Simulation summary

Y3Pd2Cd (space group P4/mmm) by SevenNet-0 (machine-learned potential) → K0 72 GPa
monoclinic H4MnO2F2 (space group C2/m, monoclinic), keeping the H4CuO2F2 lattice by rev-vdW-DF2 → maximum atom-resolved spin moment 4.522 Bohr magnetons, optical transition energy (median) 12.53 eV
orthorhombic Au3Ag2Zn (space group Cmmm, orthorhombic) by PET-MAD-S 1.6 (machine-learned potential) (remark: without LO-TO splitting) → maximum zone-center phonon frequency (no LO-TO splitting) 176 cm-1
monoclinic Gd2Si2O7 (space group C2/m, monoclinic) by SevenNet-l3i5+D3(BJ) (machine-learned potential) → average volume per atom 13.5 Å³ per atom [observed: Gd2Si2O7 (P-1): volume = 12.29 Å³/atom (diffraction)]